Simulation summary

| crystal | space group | system | experiment | method | remark | mean atomic volume [Å3/atom] |
|---|---|---|---|---|---|---|
| Cu5Ga | Cmmm | - | - | GGA-PBEsol | - | 11.8 |
| CdCr2Te4 | No. 227 | - | - | GGA-PBEsol | - | 27.1 |
| PbMgSe2 | No. 8 | - | - | r²SCAN | - | 25.0 |
| BaNb3O8 | No. 11 | - | - | SevenNet-0 (machine-learned potential) | - | 15.9 |
| SrZnSi | No. 187 | - | - | MACE-MPA-0 (machine-learned potential) | - | 24.3 |
| Ba2CdO3 | No. 62 | - | - | MACE-MPA-0 (machine-learned potential) | - | 19.0 |
| TiFe3PtNi | No. 38 | - | - | GGA-PBEsol | doubtful | 12.2 |
| GeSnSTe | No. 123 | - | - | SCAN | - | 26.0 |
| TaIrCo4 | F-43m | -0.75% biaxial strain in the (001) plane | - | r²SCAN | doubtful | 12.2 |
| TaRu | P4/mmm | -1.5% uniaxial strain along [001] | unstrained TaRu (P4/mmm): volume 15.37 Å³/atom (diffraction) | r²SCAN | - | 15.7 |
| calcium ferrite-type CaAl2O4 | - | at 12 GPa | CaAl2O4 (P21/c) at ambient pressure: volume 12.73 Å³/atom (diffraction) | rigid-ion Morse (force field) | - | 8.9 |
| Hf2V3Rh | No. 166 | -1% biaxial strain in the (0001) plane | - | HSE06 | - | 15.9 |
| RuZn4Cd2 | No. 139 | - | - | HSE06 | - | 17.2 |
| Nb4ZrFe5 | P4/mmm | at 6 GPa | - | r2SCAN+rVV10 | - | 14.3 |
| Y4Ru4Ga | C2/m | - | - | r2SCAN+rVV10 | - | 21.1 |
| Hf2Zr3N4 | No. 164 | at 12 GPa | - | GGA-PBEsol | - | 12.3 |